In6TeS2Se3 (space group Cm), sheet, 1 layer
functional: r²SCAN
calculated min. direct gap: 1.907 eV

Ge3N4, (0001)-oriented film, roughly 8 Å in thickness, outermost N sites occupied by Sb
functional: HSE06
calculated min. direct gap: 1.344 eV

(11-20)-oriented rhombohedral SrHfSb2 surface (space group R-3m, #166), 8.4 Å slab
functional: r²SCAN
calculated min. direct gap: 0.364 eV

(100)-oriented tetragonal GaAl2N3 surface (space group I-4m2, #119), 7.8 Å slab
functional: HSE06
calculated min. direct gap: 3.498 eV
experimental value: GaAl2N3 (alloy, P63mc): band gap 4.87 eV (film, optical transmittance and reflectance)

scheelite SrWO4 (space group I41/a), (101) surface, 14.8 Å film
functional: HSE06
calculated min. direct gap: 6.097 eV

(100)-oriented tetragonal BeCdSn2As4 surface (space group I-4, #82), 5.8 Å slab
functional: r²SCAN+rVV10
calculated min. direct gap: 0.884 eV

rhombohedral PbSnSSe (space group R-3m, #166)
functional: rSCAN
remark: doubtful: the gap is so narrow that the bands may be crossed or inverted
calculated min. direct gap: 0.096 eV

orthorhombic Cd2HgO3 (space group Imm2, #44)
functional: HSE06
calculated min. direct gap: 0.326 eV
hole effective mass (harmonic mean over directions): 0.193 m_0

(010)-oriented monoclinic K2Cd3SnP4 surface (space group Cm, #8), 8.6 Å slab
functional: HISS
calculated min. direct gap: 1.348 eV

(100)-oriented tetragonal CaCu2GeSe4 surface (space group I-42m, #121), 15.2 Å slab
functional: HSE06
calculated min. direct gap: 1.884 eV

(11-20)-oriented rhombohedral LaYAsSb surface (space group R3m, #160), 8.6 Å slab
functional: r²SCAN+SOC
calculated min. direct gap: 0.524 eV

monoclinic Ti2Mo3S10 (space group Cm, #8), 2D sheet, layer count 1
functional: rVV10
remark: doubtful: the gap is so narrow that the bands may be crossed or inverted
calculated min. direct gap: 0.046 eV

(010)-oriented monoclinic Mg2CdO3 surface (space group Cc, #9), 15.1 Å slab
functional: HSE06
calculated min. direct gap: 3.278 eV

(100)-oriented tetragonal La2SbTe3 surface (space group P4/nmm, #129), 8.8 Å slab
functional: sX-LDA
calculated min. direct gap: 0.365 eV

(11-20)-oriented rhombohedral CsAuF6 surface (space group R-3, #148), 11.9 Å slab
functional: PBEsol
calculated min. direct gap: 2.297 eV

SrTa2O6 (space group P-31m), (11-20) surface, 5.3 Å film
functional: PBEsol
calculated min. direct gap: 4.399 eV
experimental value: bulk SrTa2O6 (orthorhombic, Pnma): band gap 4.4 eV